Simulation summary

Ge2 Ti2 V1 Zr1 in P$\bar{4}$m2, #115, (001)-plane biaxial strain: -0.5% | r2SCAN meta-GGA | lowest zone-center optical phonon frequency (negative if imaginary) 112.9 cm^-1
Co4 Zn1 Zr3 in R$\bar{3}$m, #166 | DFT (PBEsol) | lowest zone-center optical phonon frequency (negative if imaginary) 95.86 cm^-1
aluminium nitride (AlN) in F$\bar{4}$3m, #216, -0.75% [111] uniaxial strain | DFT (PBEsol) | lowest zone-center optical phonon frequency (negative if imaginary) 654.9 cm^-1 | average κ$_L$ at room temperature 291.9 W/(m·K) | in-plane (⊥ c) lattice thermal conductivity at room temperature 289.1 W/(m·K) | c-axis lattice thermal conductivity at room temperature 297.4 W/(m·K) | average κ$_L$ at room temperature (isotopically pure) 292.4 W/(m·K); vs experiment: unstrained AlN (P63mc): thermal conductivity = 285 W/(m K) (295 K), thermal conductivity = 170 W/(m K) (packaging ceramic)
FeCuN in P4/nmm | HSE06 hybrid DFT (remark: doubtful) | lowest zone-center optical phonon frequency (negative if imaginary) 85.43 cm^-1